Calculated properties

formula	space group	case	experiment	theory	remark	result
CuSc2PbO6	P-6m2	-	-	HSEsol	-	maximum spin magnetic moment on a single atom 0.591 Bohr magnetons
NiHI	P6$_3$/mmc	lattice parameters set to VHI values	-	DFT-PBEsol	-	maximum spin magnetic moment on a single atom 0.000 Bohr magnetons
ordered Cr$_2$CoP$_{2.75}$As$_{0.25}$	Pm	-	-	DFT-PBE	-	maximum spin magnetic moment on a single atom 1.460 Bohr magnetons
MnSrO$_3$	P6$_3$/mmc	-	MnSrO3 (Pm-3m): ordered moment = 2.6 μB (for Mn, 77 K, neutron diffraction)	DFT-HSE06	-	maximum spin magnetic moment on a single atom 2.960 Bohr magnetons
FeLa$_2$SiO$_6$	P$\bar{1}$	-	-	PW91	not the ground state	maximum spin magnetic moment on a single atom 3.477 Bohr magnetons
SrEuAsI	R3m	under +2.25% shear between [1$\bar{1}$00] and [0001]	-	WC	-	maximum spin magnetic moment on a single atom 6.790 Bohr magnetons
FeNiK$_3$O$_4$	Cmcm	-	-	PBE+U	-	maximum spin magnetic moment on a single atom 2.990 Bohr magnetons
CrAsS$_4$	-	free-standing 2D crystal, in-plane ε$_{xx}$ = ε$_{yy}$ = +0.75%	-	DFT-PBEsol	not the ground state	maximum spin magnetic moment on a single atom 2.488 Bohr magnetons; E$_{strain}$ 0.633 meV atom⁻¹; avg. in-plane σ$_{2D}$ (tension > 0) 0.559 N/m